Benchmark for C10H16Cl4N6Pd (P-1)

Volume
- calculated, r²SCAN+rVV10: 10.61 Å³/atom
- lab: 11.10 Å³/atom (110 K, diffraction)